Calculations on the (11-20) surface of SnSi3 (R3m) (8.1 Å film, hydrogen-capped) with DFT-HSE06 yield a calculated band gap of 1.80 eV.

With HSE06@PBE, we obtain for antifluorite potassium chloroplatinate a calculated band gap of 3.18 eV.

With DFT-r2SCAN, we obtain for Mg3ZnSnSiO8 (R3m) a calculated band gap of 3.02 eV.

Calculations on OsFeSb3As (Pm) with DFT-PBE yield a calculated band gap of 0.00 eV.

With DFT (LDA), we obtain for the (11-20) face of silver indium diselenide (AgInSe2) (P3m1) (d_slab = 4.3 Å) a calculated band gap of 1.67 eV. Measurements on bulk AgInSe2 (I-42d) find a band gap of 1.2 eV (powder, optical band gap).

With DFT-PBE, we obtain for the (001) face of Ti2NbN3 (Immm) (d_slab = 13.7 Å) a calculated band gap of 0.00 eV.

Calculations on beta-NaFeO2-type magnesium silicon nitride with PBE+D3(BJ) yield a calculated band gap of 4.00 eV. Measurements on MgSiN2 (Pna21) find a band gap of 5.6 eV (wurtzite-type superstructure, orthorhombic, powder, X-ray absorption and emission spectroscopy).

With DFT-PBE, we obtain for Ca3MgF8 (Immm) a calculated band gap of 6.64 eV.